InHf4C2As [P-6m2] was studied in rSCAN, where its average DOS within approximately ±0.2 eV of the Fermi level equals 0.373 states/eV per atom. Within DFT-HSE06, AlZn2Mo [P4/mmm] is found to have a volume per atom of 14.4 Å³/atom. Within vdW-DF, SrLaAuS3 [Cmcm] is found to have a directional harmonic mean hole mass ⟨1/mh*⟩⁻¹ of 0.641 m_e. HgPtTi [P4/nmm] (cell parameters taken from TiPtAu) was studied in DFT-PBEsol, where its calculated band gap Eg equals 0.00 eV. Within DFT-HSE06, CaGa2O4 [P21/m] (on the lattice of CaAl2O4) is found to have a calculated band gap Eg of 5.93 eV. Pd2CuCo9 [Immm] was studied in DFT-PBEsol, where its average DOS within approximately ±0.4 eV of the Fermi level equals 1.100 states/eV per atom, its spin polarization P close to the Fermi level equals -70.27 %, its arithmetic mean of the Voigt and Reuss shear moduli equals 99.75 GPa, its VRH Young's modulus equals 260.3 GPa, its highest Γ-point phonon frequency of the simulation cell equals 266.3 cm⁻¹ and its largest atomic spin magnetic moment equals 1.751 Bohr magnetons. ScLaRb2S4 [P-3m1] (cell parameters taken from Rb2YScS4) was studied in WC, where its calculated lowest direct bandgap equals 2.189 eV. Within SevenNet-0 (machine-learned potential), Pb4SSe2Te [Cmmm] is found to have a bulk modulus B0 of 42 GPa. Within PET-OMAD-S (machine-learned potential), LuHfB4 [Pmmm] is found to have a bulk modulus B0 of 242 GPa. RhYH6 [R-3m] was studied in DFT-HSE06, where its volume per atom equals 8.1 Å³/atom. WTe3Se8 [R-3m] was studied in HISS, where its average DOS within approximately ±0.4 eV of the Fermi level equals 0.277 states/eV per atom. ZnRb2O2 [Ibam] was studied in AM05, where its calculated band gap Eg equals 2.02 eV. Experiment gives GeP (C2/m) a band gap of 0.9 eV. tetragonal GeP [I4mm] was studied in DFT-HSE06, where its calculated band gap Eg equals 0.00 eV. Within PET-OMAD-S+D3(BJ) (machine-learned potential), AlInCuLiTe3S [P1] is found to have a bulk modulus B0 of 47 GPa. ZnCoLu [Imma] (cell parameters taken from ScCoZn) was studied in PBEsol+SOC, where its average DOS within approximately ±0.2 eV of the Fermi level equals 0.590 states/eV per atom. Within DFT-r2SCAN, AlCd3ScO6 [R3m] is found to have a volume per atom of 13.3 Å³/atom. MnPt2Ga [Fm-3m] was studied in PET-OMat-S (machine-learned potential), where its ΔEf equals -0.49 eV/atom. SnCd2Ti [P4/mmm] was studied in DFT (LDA), where its calculated band gap Eg equals 0.00 eV. VZnN2 [R-3m] was studied in BLYP, where its ΔEf equals -0.55 eV/atom. Within DFT-PBEsol, MoBr3 [R-3c] (remark: not the ground state) is found to have a lowest zone-center optical phonon frequency (negative if imaginary) of 62.05 cm⁻¹. Within GFN1-xTB (tight binding), 1T-PtS2 (+3% (10-10) biaxial strain) is found to have a strain energy per atom of -26.85 meV per atom and an average in-plane normal stress (+ tensile, − compressive) of 4.984 GPa. Within DFT (LDA), Li2TlGaTe4 [I-4] is found to have a volume per atom of 30.4 Å³/atom. Within DFT (LDA), PdCoRuW [Pmmm] is found to have an average DOS within approximately ±0.2 eV of the Fermi level of 0.766 states/eV per atom, an avg. Fermi velocity vF of 2.992 10⁵ m/s, a spin polarization P close to the Fermi level of -5.55 % and a largest atomic spin magnetic moment of 0.539 Bohr magnetons. Within DFT-PBEsol, SrLaO4 [Cm] (+1.5% biaxial strain in the (100) plane) is found to have a volume per atom of 16.0 Å³/atom. Within PET-MAD-S 1.6 (machine-learned potential), Al3NPAs [Imm2] (under 2.5 GPa) is found to have a mean κ_lat (T = 300 K) of 30.74 W/mK and a mean κ_lat of the monoisotopic crystal at T = 300 K of 30.74 W/mK. ordered MgSe0.4Te0.6 [R3m] was studied in DFT-HSE06, where its calculated band gap Eg equals 2.63 eV. Measurements on Cl (Cmce) find a volume of 27.53 Å³/atom (22 K, diffraction). Within PET-OMAD-S+D3(BJ) (machine-learned potential), Cl [Cmce] (remark: doubtful: it relaxed to a cell whose proportions differ from the given one's by over 8%) is found to have a volume per atom of 23.8 Å³/atom. As measured, Mg2TiO4 (Fd-3m) has a static permittivity of 16 (ceramic). Within DFT-r2SCAN, Mg2TiO4 [P-3m1] is found to have a static dielectric constant of 9.5. Within DFT-r2SCAN, YRhPdZn [F-43m] is found to have a volume per atom of 17.0 Å³/atom. Within DFT-HSE06, Al2InGa2As5 [Cm] (+2.4% biaxial strain in the (010) plane, other dimensions held) is found to have a calculated lowest direct bandgap of 1.077 eV, a strain energy per atom of 14.12 meV per atom and an average in-plane normal stress (+ tensile, − compressive) of 3.737 GPa. Within HISS+SOC, Cs2Li4BrCl5 [I-42m] is found to have an electron effective mass m* of 0.42 m_e. CuMg2Ba [R3m] (cell parameters taken from BaMg2Au) was studied in SCAN, where its calculated band gap Eg equals 0.00 eV.